formula & space group & case & functional & remark & result & experiment \\
\hline
WOs₂Al & No. 225 & Ge dopant on an Al site (Ge_Al), 1 in 8 & optB86b-vdW & doubtful: it includes the strain energy of another functional's geometry & energy of substitution 1.74 eV & - \\
KH & Fm-3m & - & PET-OMAD-S (machine-learned potential) & - & cell volume per atom 22.0 Å3/atom & volume = 23.15 Å³/atom (diffraction) \\
Al₆As₃SbP₂ & No. 8 & - & PBEsol & - & formation energy from the elements -0.41 eV atom⁻¹ & - \\
NbWSSe₃ & No. 156 & Bi dopant on a Se site (Bi_Se) (site 2 of 3), 16.7% Bi & optB88-vdW & doubtful & near-Fermi-level density of states (DOS, window half-width ≈ 0.4 eV) 0.550 states/eV per atom & - \\
ordered In₀.₇₅Ga₀.₂₅N & No. 160 & - & PBE0 & - & computed band gap Eg 1.44 eV & - \\
breithauptite (NiSb) & P63/mmc & - & LDA & - & near-Fermi-level density of states (DOS, window half-width ≈ 0.2 eV) 0.510 states/eV per atom; average Fermi velocity 6.107 10⁵ m/s & - \\
PdCd₃ & No. 221 & neutral Cd interstitial (Cdᵢ), 32-atom cell & vdW-DF-cx & - & near-Fermi-level density of states (DOS, window half-width ≈ 0.4 eV) 0.289 states/eV per atom & - \\
CsKZnS₂O₆ & No. 160 & - & SevenNet-0 (machine-learned potential) & - & formation energy from the elements -1.56 eV atom⁻¹ & - \\
nickeline (NiAs) & P63/mmc & (11-20) surface, 7.3 Å film & LDA & - & electron work function 5.10 eV & - \\
HfW₂MoN₄ & No. 6 & - & r2SCAN & - & near-Fermi-level density of states (DOS, window half-width ≈ 0.4 eV) 0.397 states/eV per atom; mixing enthalpy with respect to Pmn21 W₃MoN₄ and Pmn21 Hf₃MoN₄ -100.7 meV per atom & - \\
zincblende NbN & No. 216 & - & PBE & - & formation energy from the elements -0.72 eV atom⁻¹ & NbN (hexagonal): formation enthalpy = -55.9 kcal/mol (298 K) \\
ZrTiS₃Se & No. 156 & As dopant on a S site (As_S) (site 3 of 3), 1 in 12 & PBE+D3(BJ) & - & computed gap between the highest occupied and lowest unoccupied levels 0.000 eV & - \\
Zr₆CN₅ & No. 10 & neutral Zr monovacancy (V_Zr) (site 1 of 4), 24-atom cell & PBEsol & - & near-Fermi-level density of states (DOS, window half-width ≈ 0.4 eV) 0.235 states/eV per atom & - \\
Hg2ZnTe2S & Cm & - & Stillinger-Weber (force field) & - & cell volume per atom 28.7 Å3/atom & - \\
Ru2Rh3CoAl6 & Pmmm & - & PBE & - & lattice constant a 3.000 Å; b 4.199 Å; c 12.60 Å & - \\
ZrSi2 & Cmcm & (001) surface, 7.4 Å film & PBE & - & near-Fermi-level density of states (DOS, window half-width ≈ 0.2 eV) 0.404 states/eV per atom & - \\